Calculated properties

At the MACE-MPA-0 (machine-learned potential) level, monoclinic Au3Co2Fe2Ni5 (Cm) shows a mean atomic volume of 13.0 Å³/atom.

At the DFT-PBEsol level, BaZnGe3 (I4mm) shows a mean atomic volume of 21.9 Å³/atom.

At the PET-MAD-S 1.6 (machine-learned potential) level, orthorhombic HfPtZn (Cmcm) shows a mean atomic volume of 17.1 Å³/atom.

At the r2SCAN+D3(BJ) level, monoclinic MoNbSe6W (Cm) shows a mean atomic volume of 20.8 Å³/atom.

According to MACE-MPA-0 (machine-learned potential), orthorhombic Bi2O6SbZr6 (Fmmm) has a mean atomic volume of 16.2 Å³/atom.

At the DFT (r2SCAN) level, orthorhombic MnSbTi (Pnma) (remark: doubtful) shows a mean atomic volume of 18.3 Å³/atom.

At the DFT (r2SCAN) level, orthorhombic Ga3Ru8SiV4 (Pmmm) shows a mean atomic volume of 13.2 Å³/atom.

According to PET-OMat-S (machine-learned potential), Mn4CoTe6 (R-3) has a mean atomic volume of 23.0 Å³/atom.

According to DFT-PBEsol, rhombohedral Al2NiSr (R3m) has a mean atomic volume of 21.6 Å³/atom.

Experimentally, Sr2AuN (Cmcm) has a volume of 23.61 Å³/atom (diffraction). According to DFT (r2SCAN), Sr2AuN (R-3m) has a mean atomic volume of 24.2 Å³/atom.

According to DFT-PBEsol, orthorhombic AlNi3 (Pmmn) has a mean atomic volume of 10.9 Å³/atom.

According to hybrid DFT (HSE06), orthorhombic HgSSe2Zn2 (Imm2) has a mean atomic volume of 24.0 Å³/atom.

At the PET-OMAD-S (machine-learned potential) level, tetragonal Nb6PtV (I4/mmm) shows a mean atomic volume of 16.7 Å³/atom.

At the EAM (force field) level, Au3Ag (Cmmm) shows a mean atomic volume of 16.9 Å³/atom.

At the MACE-MPA-0 (machine-learned potential) level, hexagonal AsCaCu (P-62m) shows a mean atomic volume of 19.3 Å³/atom.

According to SG4, monoclinic Co3GeSi3 (Cm) has a mean atomic volume of 12.5 Å³/atom.

At the DFT (r2SCAN) level, Zr8C4N (R-3m) shows a mean atomic volume of 15.8 Å³/atom.

When O6Ta2Zn (Pbcn) is measured, the volume is 11.32 Å³/atom (diffraction). According to DFT (r2SCAN), monoclinic O6Ta2Zn (C2/m) has a mean atomic volume of 12.3 Å³/atom.

According to hybrid DFT (HSE06), Na4H8InBO8Cl2 (P-4m2) has a mean atomic volume of 11.9 Å³/atom.

According to MACE-MPA-0 (machine-learned potential), orthorhombic CoGeTe (Pbca) has a mean atomic volume of 18.1 Å³/atom.

At the DFT-PBEsol level, Mg2Zn3SSe4 (R3m) shows a mean atomic volume of 23.1 Å³/atom.

According to DFT (r2SCAN), orthorhombic As4Ba4BiPd8Sb3 (Amm2) has a mean atomic volume of 23.3 Å³/atom.

According to mBEEF, NbFeP (Pnma) has a mean atomic volume of 12.3 Å³/atom.

At the hybrid DFT (HSE06) level, tetragonal CsFrKNbO4 (I-4) shows a mean atomic volume of 24.4 Å³/atom.

In experiments on Ga2Ir (Cmcm), the volume is 15.32 Å³/atom (diffraction). At the DFT-PBEsol level, hexagonal Ga2Ir (P-62m) shows a mean atomic volume of 14.7 Å³/atom.

According to optB88-vdW, tetragonal O10P2TaV (P4mm) has a mean atomic volume of 11.7 Å³/atom.

According to DFT-PBEsol, monoclinic CoMn2Ni2 (Cm) has a mean atomic volume of 10.4 Å³/atom.

At the DFT (r2SCAN) level, trigonal CuIO6Sr (P312) shows a mean atomic volume of 13.6 Å³/atom.

According to DFT (r2SCAN), monoclinic BrCs2Fe2I5 (Cm) has a mean atomic volume of 43.2 Å³/atom.

At the DFT (LDA) level, rhombohedral Cl6NbRb (R-3) shows a mean atomic volume of 24.1 Å³/atom.

At the SCAN+rVV10 level, tetragonal AlCl4F4Rb2Sc (I4/mmm) shows a mean atomic volume of 20.7 Å³/atom.

According to SevenNet-0 (machine-learned potential), tetragonal FNbO3Rb2 (I4mm) has a mean atomic volume of 17.3 Å³/atom.